Computed values

Crystal & Space group & Case & Functional & Remark & Result & experimental value \\
\hline
hexagonal ordered Ge$_{0.75}$Si$_{0.25}$ & P6$_{3}$mc, No. 186 & -2.4% biaxial strain in the (0001) plane, other dimensions held & GFN1-xTB (tight binding) & - & elastic strain energy 16.40 meV atom⁻¹; avg. in-plane stress (+ = tension) -4.913 GPa & - \\
monoclinic ordered GaP$_{0.4}$As$_{0.6}$ & Cm, No. 8 & +1.5% uniaxial strain along [100] & GFN1-xTB (tight binding) & - & elastic strain energy 1.618 meV atom⁻¹; longitudinal stress in uniaxial tension (+) or compression (−) 1.476 GPa & - \\
hexagonal C$_{3}$HfNb$_{4}$ & P6$_{3}$/mmc, No. 194 & - & revPBE & - & electronic DOS in a window of about ±0.4 eV centered on the Fermi energy 0.554 states/eV per atom & - \\
tetragonal GaIn$_{2}$P$_{3}$ & I$\bar{4}$m2, No. 119 & - & DFT (PBEsol) & - & length of lattice vector a 4.046 Å; unit-cell parameter c 17.26 Å; density 4.612 g/cc; mean nearest-neighbor separation 2.460 Å; minimum first-shell distance around Ga 2.396 Å; largest Ga–ligand distance in the first coordination shell 2.396 Å & - \\
cubic CsF$_{6}$In$_{2}$Mo & Fm$\bar{3}$m, No. 225 & - & rev-vdW-DF2 & - & magnetic moment 0.30 Bohr magnetons per atom & - \\
monoclinic Au$_{3}$Pd & C2/m, No. 12 & +0.8% biaxial strain in the (100) plane & EAM (force field) & - & elastic strain energy 1.325 meV atom⁻¹; avg. in-plane stress (+ = tension) 1.595 GPa & - \\
Hf2CAs & R-3m & - & DFT (PBEsol) & - & formation energy -1.02 eV per atom & - \\
tetragonal Ag$_{3}$Co$_{3}$Fe$_{2}$ & P4mm, No. 99 & +2.4% uniaxial strain along [100], other dimensions held & DFT (PBE) & doubtful & spin polarization near the Fermi level -54.22 % & - \\
orthorhombic F$_{12}$Fe$_{3}$MnRb$_{4}$ & Cmmm, No. 65 & - & PBE+U & - & magnetic moment 0.85 Bohr magnetons per atom & - \\
orthorhombic Al$_{2}$GaSb$_{3}$ & Imm2, No. 44 & +2.25% uniaxial strain along [010] & DFT (PBEsol) & - & lowest zone-center optical phonon frequency (negative if imaginary) 58.54 1/cm & - \\
AsCNb$_{2}$ MAX phase & P6$_{3}$/mmc, No. 194 & +1.2% biaxial strain in the (0001) plane & DFT (r2SCAN) & - & lattice strain perpendicular to the (0001) planes -0.941 % & - \\
NbPdSe$_{6}$Ta & - & nanosheet, +4.8% biaxial strain in its plane & PET-OMat-S (machine-learned potential) & - & elastic strain energy 42.46 meV atom⁻¹; mean normal membrane stress (tension positive) 3.651 N/m & - \\
beta-Ni$_{3}$Sb & Fm$\bar{3}$m, No. 225 & - & DFT (PBE) & - & electronic DOS in a window of about ±0.2 eV centered on the Fermi energy 0.681 states/eV per atom; ⟨v$_{F}$⟩ 5.068 10⁵ m/s & - \\
beta-tin Ge & I41/amd & - & DFT (PBE) & - & compression modulus 70 GPa & Ge (4-coordinated, Fd-3m): bulk modulus = 75 GPa \\
orthorhombic SiO$_{2}$ (silicon(IV) oxide) & Pna2$_{1}$, No. 33 & -1.5% biaxial strain in the (001) plane & PET-MAD-S 1.6 (machine-learned potential) & - & mean atomic volume 14.3 Å³/atom & unstrained SiO2 (P3121): volume = 12.62 Å³/atom (diffraction) \\
Ta$_{12}$Pt$_2$AgAl & P2/m, #10 & - & LAK & - & mean atomic volume 18.0 Å³/atom & - \\
cubic As$_{4}$Mg$_{3}$Y$_{2}$ & P$\bar{4}$3m, No. 215 & - & DFT (r2SCAN) & - & mean atomic volume 28.9 Å³/atom & - \\
tetragonal HfO$_{4}$V & P$\bar{4}$2$_{1}$m, No. 113 & - & SevenNet-l3i5 (machine-learned potential) & without LO-TO splitting & highest-frequency Γ mode without LO–TO splitting 769 1/cm & - \\
trigonal HfMoN$_{2}$ & P3m1, No. 156 & - & DFT (PBEsol) & - & electronic DOS in a window of about ±0.4 eV centered on the Fermi energy 0.363 states/eV per atom & - \\
tetragonal Ge$_{2}$MgY$_{2}$ & P4/mbm, No. 127 & - & DFT (PBE) & - & calculated band gap E$_{g}$ 0.00 eV & - \\
monoclinic Co$_{5}$Pd$_{3}$ & Pm, No. 6 & -0.5% biaxial strain in the (100) plane & MEAM (force field) & - & mean atomic volume 12.5 Å³/atom & - \\
monoclinic Ag$_{3}$Co$_{2}$Cu & P2/m, No. 10 & - & DFT (PBEsol) & - & minimum first-shell distance around Ag 2.628 Å; largest Ag–ligand distance in the first coordination shell 2.822 Å & - \\
chalcopyrite magnesium silicon diphosphide & - & - & MACE-MPA-0 (machine-learned potential) & - & mean atomic volume 21.2 Å³/atom & volume = 20.65 Å³/atom (diffraction) \\
hexagonal Ga$_{2}$Ni$_{2}$O$_{5}$ & P6$_{3}$/mmc, No. 194 & - & PBE+U & - & highest spin moment of any atom 1.700 μB & - \\